DFT results

formula, symmetry, case, method, result, experiment
Ba3O4Pt, I4/mmm, "(001) biaxial strain, ε_∥ = +1%, ε_⊥ = 0", DD-r²SCANH, calculated E_g (direct) 3.726 eV, -
AlAuSSe, I212121, -, DFT-HSE06, calculated E_g (direct) 1.655 eV, -
GeIO6Rb, P312, -, DFT-PBEsol, calculated E_g (direct) 2.743 eV, -
ordered Sn0.25Si0.75, Imm2, -1.6% axial strain in the [001] direction, optB88-vdW, calculated E_g (direct) 0.437 eV, -
Zn4Hg2Se4TeS, Cm, -, HSE12, calculated E_g (direct) 0.990 eV; orientationally averaged effective hole mass (harmonic average) 0.286 m_e, -
Tl2ICl, Amm2, +1% biaxial strain in the (001) plane, DFT (LDA), calculated E_g (direct) 1.482 eV, -
mercuric cyanamide, R-3m, -, PBEsol0, calculated E_g (direct) 2.984 eV, -
Al7N2P5, R3m, -, DFT-PBEsol, calculated E_g (direct) 0.224 eV, -
MgGeN2, R-3m, -3% biaxial strain in the (10-10) plane, r²SCANh, calculated E_g (direct) 4.578 eV, "MgGeN2 (Pna21): band gap 4.28 eV (film, optical transmittance)"
CsICl2, P63/mmc, -, r²SCANh+SOC, calculated E_g (direct) 3.207 eV, -
KAgZn3O4, Cm, -, WC, calculated E_g (direct) 0.294 eV, -
BiO6SbSr2, R-3, 8 GPa, DD-RSH-CAM, calculated E_g (direct) 5.147 eV, -
InGa5BP7, R3m, -, DFT-HSE06, calculated E_g (direct) 0.725 eV; orientationally averaged effective hole mass (harmonic average) 0.348 m_e, -
gamma-dimagnesium silicate, -, -1.2% biaxial strain parallel to (001), optB88-vdW, calculated E_g (direct) 5.017 eV, "unstrained Mg2SiO4 (forsterite, Pnma): band gap 8.7 eV (300 K, normal-incidence specular reflectance)"
ordered Mg0.5Zn0.5Se0.25Te0.75, P-4m2, -, DFT-HSE06, calculated E_g (direct) 2.531 eV, -
Ag6N2O6SSe, R3, -, MN12-SX, calculated E_g (direct) 2.362 eV, -